Calculated properties

crystal & symmetry & system & experiment & theory & remark & result \\
\hline
ScIrGa$_2$ & P2$_1$/m & - & - & PET-OMAD-S (machine-learned potential) & without LO-TO splitting & top optical phonon 229 cm⁻¹ \\
Nb4N5 & I4/m & Ag substituting for Nb, 1 in 16 & - & PBEsol & - & density of states within about 0.4 eV of the Fermi level 0.201 states/eV per atom \\
chalcopyrite zinc tin phosphide & I$\bar{4}$2d & Si on the Zn site, 1 in every 8 substituted & - & r²SCAN & - & substitution energy 2.06 eV \\
In3GaAs3Sb & Pm & Zn substituting for In (next to 2 As and 2 Sb), 1 in 12 & - & SOGGA & - & calculated gap between filled and empty levels 0.000 eV \\
Ag2CuInS4 & I-4 & (100) surface, 8.4 Å film & - & LDA & - & work function 5.37 eV \\
TaPd$_3$ & Pmmn & (001) facet, thickness t = 9.7 Å & - & optB88-vdW & - & work function 4.86 eV \\
YbAuIn$_2$ & Cmcm & - & volume 23.16 Å³/atom (diffraction) & rMS-RPBEl & - & volume 23.2 Å³ per atom \\
Y$_5$NiAu$_4$ & P4/mmm & (110) facet, thickness t = 7.5 Å & - & HSE06 & - & work function 3.25 eV \\
Cs$_2$RbFeF$_6$ & Fm$\bar{3}$m & (110) facet, thickness t = 6.5 Å & - & HISS & - & calculated band gap 6.52 eV \\
BaTiBi$_3$ & P6$_3$/mmc & - & - & r²SCAN & - & lattice constant a 7.620 Å; lattice constant c 6.371 Å \\
TiIrCo$_4$ & F$\bar{4}$3m & - & - & AM05 & - & density of states within about 0.4 eV of the Fermi level 1.299 states/eV per atom; spin polarisation near the Fermi level -54.91 %; largest spin moment on one atom 1.495 μB \\
alpha-cristobalite silica & P4$_1$2$_1$2 & (001) facet, thickness t = 8.8 Å & SiO2 (amorphous): ionisation energy 9.4 eV & N12-SX & - & ionization potential 9.24 eV \\
ZrCoZn & P$\bar{6}$2m & - & - & r²SCAN & doubtful: the cells may be in different spin or electronic states, so their differences needn't come from the stated change & bulk modulus 148 GPa \\
BeZnGe2As4 & I-4 & - & - & SOGGA & - & mean electron mass 0.20 electron masses \\
HfRhNiSn & F-43m & neutral Hf-on-Ni antisite, 32-atom cell, from the pure elements & - & HSE06 & doubtful: it includes the strain energy of another functional's geometry & defect formation energy 1.14 eV \\
TlCuTiTe$_3$ & P2$_1$/m & (010) facet, thickness t = 3.9 Å & - & PBEsol & - & surface energy 0.30 J/m² \\
PdNi$_5$Te$_6$Se$_2$ & R3m & - & - & mBEEF & doubtful: it includes the strain energy of another functional's geometry & energy of mixing from PdNi5Se8 and PdNi5Te8 in the F-43m structure 15.93 meV/atom \\
LaAg$_2$Al$_2$ & P4/nmm & (100) facet, thickness t = 13.2 Å & - & HSEsol & - & density of states within about 0.2 eV of the Fermi level 0.571 states/eV per atom \\
Ag$_5$In$_2$Sn$_2$ & P$\bar{1}$ & (010) facet, thickness t = 15.2 Å & - & HISS & - & calculated band gap 0.00 eV \\
Sc$_4$AuSe$_3$ & P2/c & neutral Se-on-Sc antisite defect (next to 1 Au and 5 Se), calculated in a cell of 32 atoms & - & PBEsol & - & density of states within about 0.4 eV of the Fermi level 0.532 states/eV per atom \\
Ta$_2$MoGa & P4/mmm & (110) facet, thickness t = 7.0 Å & - & r²SCAN & - & mean distance to the nearest neighbour 2.717 Å; distance between the film's outermost nuclei 5.442 Å; shortest distance between two atoms 2.657 Å \\
Hf$_3$TaNb$_2$C$_6$ & C2/m & (010) facet, thickness t = 4.8 Å & - & HSE12s & - & work function 3.81 eV \\
ordered Ba$_{0.75}$Sr$_{0.25}$Mg$_2$ & P3m1 & neutral Sr-on-Ba antisite defect (next to 1 Ba, 12 Mg and 3 Sr), 36-atom supercell, elemental reference states & - & PET-OMat-S (machine-learned potential) & - & defect formation energy -0.02 eV \\
La$_2$Zn$_7$Ga & P$\bar{4}$m2 & neutral Zn monovacancy (site 4 of 5), 30-atom supercell, elemental reference states & - & optPBE-vdW & doubtful: it includes the strain energy of another functional's geometry & defect formation energy 1.06 eV \\
VTaO4 & I41md & neutral Ta vacancy, 36-atom cell & - & r²SCAN & - & net spin moment of the cell 7 μB; largest spin moment on one atom 1.595 μB \\
PbGeTeO$_6$ & P312 & (11$\bar{2}$0) facet, thickness t = 7.7 Å & - & r²SCAN & - & surface energy 1.05 J/m² \\
Ba$_4$TeI$_4$ & C2/m & (110) facet, thickness t = 9.2 Å & - & HSE06 & doubtful: this k-mesh is coarse for a metal & electron affinity 2.44 eV \\
BaMnIn3 & Pm-3m & - & - & HSE06 & - & density of states within about 0.4 eV of the Fermi level 0.509 states/eV per atom; spin polarisation near the Fermi level -9.78 %; largest spin moment on one atom 3.334 μB \\
K$_2$RuO$_2$F$_4$ & C2/m & Cl on the O site, 1 in every 8 substituted & - & HSE06 & doubtful: differences from other cells or methods may come from unequal k-meshes, smearings or other settings & largest spin moment on one atom 1.476 μB \\
HfTaSe & P4/nmm & - & - & HSE06+D3(BJ) & - & calculated band gap 0.00 eV \\
cubic antiperovskite Ca3GeO & Pm-3m & Cl substituting for Ge, 1 in 8 & - & PBEsol & doubtful: it includes the strain energy of another functional's geometry & substitution energy 0.68 eV \\
VMo$_2$TaS$_8$ & P$\bar{6}$m2 & - & - & rVV10 & - & lattice constant a 3.256 Å; lattice constant c 24.55 Å \\